Computed values

We ran r²SCAN on a (110) film of NbMo (thickness ~9 Å, Ta replacing the outermost Nb atoms) and found that its electronic density of states near the Fermi level (within about 0.2 eV) is 0.871 states/eV per atom.
We ran HSE on rhombohedral ordered In0.75Ga0.25Te (space group R-3m, #166) (remark: doubtful: it includes the strain energy of another functional's geometry) and found that its ΔEf is -0.32 eV per atom.
We ran DFT-LDA on a (100) film of Sc2Al3Ge2 (around 10 Å in thickness, indices relative to the ordered structure's axes, outermost Al exchanged for Mg) and found that its electron work function is 3.49 eV.
We ran GGA-PBEsol on rhombohedral CoCu6Al (space group R-3m, #166) and found that its unit-cell edge length a is 4.023 angstrom, its c-axis lattice parameter is 19.79 angstrom, its ρ is 8.391 g/cm^3, its mean distance to the closest neighbouring atom is 2.443 angstrom and its closest atom–atom distance is 2.436 angstrom.
When the (11-20) surface plane of rhombohedral CoCuAl5 (space group R3m, #160) (4.2 Å slab) is calculated with r²SCAN (remark: doubtful), the net magnetization is 0.18 μB per atom.
We ran GGA-PBEsol on an Al substitutional on Si (site 1 of 4) in orthorhombic Ge2Si (space group Pmm2, #25) (1-in-16 replacement) and found that its theoretical widest gap in the density of states around EF is 0.200 eV and its theoretical gap between the highest occupied and lowest unoccupied levels is 0.000 eV.
We ran GGA-PBEsol on the (001) surface of SrLa2SnO6 (space group P21/c) (6.0 Å film) and found that its theoretical VBM–CBM gap is 2.33 eV.
We ran r²SCAN on a Pb substitutional on Al in tetragonal Pd3Al (space group I4/mcm, #140) (1-in-8 replacement) and found that its electronic density of states near the Fermi level (within about 0.4 eV) is 0.507 states/eV per atom.
When a Mn substitutional on Fe (next to 12 Fe and 2 Si) in tetragonal diiron silicide (space group P4/mmm, #123) (1-in-16 replacement) is calculated with GGA-PBEsol, the electronic density of states near the Fermi level (within about 0.4 eV) is 0.706 states/eV per atom, the degree of spin polarisation around EF is 38.29 %, the total spin magnetic moment of the cell is 15.82 μB and the maximum atom-resolved spin moment is 2.697 μB.
We ran MS-PBEl on a Hf substitutional on La (site 1 of 2) in hexagonal LaZnSn (space group P6_3/mmc, #194) (1-in-12 replacement) and found that its electronic density of states near the Fermi level (within about 0.4 eV) is 0.325 states/eV per atom.
When a neutral vacancy on the Ir sublattice in tetragonal W2IrCo (space group P4/mmm, #123) (32-atom cell, μi = μi(pure element)) is calculated with PET-OMat-S (machine-learned potential), the formation energy E_f is 3.57 eV.
When chalcopyrite copper gallium selenide (space group I-42d, #122) is calculated with GGA-PBEsol, the volume is 21.5 Å^3/atom. When CuGaSe2 (I-42d) is measured, the volume is 21.76 Å³/atom (293 K, diffraction).
When an Au substitutional on Ag in tetragonal AgCu2SbSe4 (space group I-42m, #121) (1-in-4 replacement) is calculated with r²SCAN, the electronic density of states near the Fermi level (within about 0.4 eV) is 0.256 states/eV per atom.
When a neutral C vacancy (site 1 of 3) in Nb5WC3N3 (space group P3m1) (48-atom cell) is calculated with HSEsol, the electronic density of states near the Fermi level (within about 0.4 eV) is 0.271 states/eV per atom.
We ran BEEF-vdW on the (100) surface plane of tetragonal LaPtRhGe2 (space group P4/nmm, #129) (6.4 Å slab) (remark: doubtful: it includes the strain energy of another functional's geometry) and found that its E_surf is 1.22 J m-2.
When a neutral vacancy on the Fe sublattice in tetragonal LaFeSi3 (space group I4mm, #107) (25-atom cell, μi = μi(pure element)) is calculated with WC (remark: doubtful: it includes the strain energy of another functional's geometry), the formation energy E_f is 2.09 eV.
We ran r²SCAN on a Cr substitutional on Ge (site 1 of 3) in trigonal IrGe4 (space group P3_121, #152) (1-in-24 replacement) and found that its unit-cell edge length a is 6.219 angstrom, its c-axis lattice parameter is 7.801 angstrom, its ⟨dNN⟩ (dopant site, 9-fold coordination) is 2.759 angstrom and its relative change in mean atomic volume is -0.322 %.
When tetragonal Pb10Mg2Te3Se6S3 (space group I4/mmm, #139) is calculated with N12 (remark: doubtful: the gap is so narrow that the bands may be inverted), the average electron effective mass is 0.13 mₑ.
We ran MACE-MPA-0 (machine-learned potential) on BaPtZn3 (space group Cmc21) and found that its frequency of the lowest Γ-point optical mode (negative values denote imaginary frequencies) is 31.56 cm⁻¹.
When a Na substitutional on Mg (site 3 of 3) in monoclinic Mg5P8 (space group C2/m, #12) (1-in-20 replacement) is calculated with GGA-PBEsol, the substitution energy E_sub is 1.26 eV.
When a Sb substitutional on Sn in monoclinic GeSi5C5Sn (space group Pm, #6) (1-in-4 replacement) is calculated with r2SCAN+SOC (remark: doubtful: it includes the strain energy of another functional's geometry), the substitution energy E_sub is 1.28 eV.
When the (001) surface plane of tetragonal Hf4TiN4 (space group I4/m, #87) (6.8 Å slab) is calculated with WC, the electron work function is 2.41 eV.
When the (001) surface plane of monoclinic Cu2ZrS3 (space group C2/m, #12) (19.2 Å slab) is calculated with GGA-PBEsol, the valence band maximum below the vacuum level is 4.69 eV.
When neutral antisite Sn on the Zn sublattice in monoclinic CsKZnSn (space group P2_1/m, #11) (32-site supercell) is calculated with HSE, the theoretical widest gap in the density of states around EF is 0.527 eV and the theoretical gap between the highest occupied and lowest unoccupied levels is 0.527 eV.